{"formula": "ordered W0.5Mo0.5B", "sg": "I-4m2", "xc": "DFT-PBEsol", "atomic volume [Å³ per atom]": 10}
{"formula": "antifluorite K2PtBr6", "case": "+3% biaxial strain in the (001) plane", "xc": "DFT-PBEsol", "atomic volume [Å³ per atom]": 29, "experimental value": "unstrained K2PtBr6 (Fm-3m): volume 30.80 Å³/atom (diffraction)"}
{"formula": "SrFe2P2", "sg": "I4/mmm", "xc": "DFT-r2SCAN", "atomic volume [Å³ per atom]": 16}
{"formula": "LiNiO2", "sg": "P4/mmm", "xc": "SevenNet-0 (machine-learned potential)", "atomic volume [Å³ per atom]": 8}
{"formula": "rock-salt InN", "sg": "Fm-3m", "xc": "DFT-PBEsol", "atomic volume [Å³ per atom]": 13, "experimental value": "InN (P63mc): volume 15.39 Å³/atom (diffraction)"}
{"formula": "ordered Cd0.2Zn0.8Se", "sg": "I-4m2", "xc": "DFT-PBEsol", "atomic volume [Å³ per atom]": 23}
{"formula": "Sc2VN3", "sg": "P-3m1", "case": "+3.6% uniaxial strain along [11-20]", "xc": "PET-OMAD-S (machine-learned potential)", "atomic volume [Å³ per atom]": 10}
{"formula": "Hf2Ti6CN3", "sg": "C2/m", "case": "-1.5% uniaxial strain along [100]", "xc": "DFT-PBEsol", "atomic volume [Å³ per atom]": 13}
{"formula": "MgAl2ZrO6", "sg": "Imm2", "xc": "rigid-ion Morse (force field)", "atomic volume [Å³ per atom]": 10}
{"formula": "rock-salt ErSb", "xc": "DFT-PBE", "atomic volume [Å³ per atom]": 30, "experimental value": "volume 28.46 Å³/atom (diffraction)"}
{"formula": "CaMgAsI", "sg": "Pmm2", "case": "+1% biaxial strain in the (001) plane", "xc": "DFT-PBEsol", "atomic volume [Å³ per atom]": 36}
{"formula": "ordered Sc0.5In0.5N", "sg": "R-3m", "xc": "DFT-PBE", "atomic volume [Å³ per atom]": 12}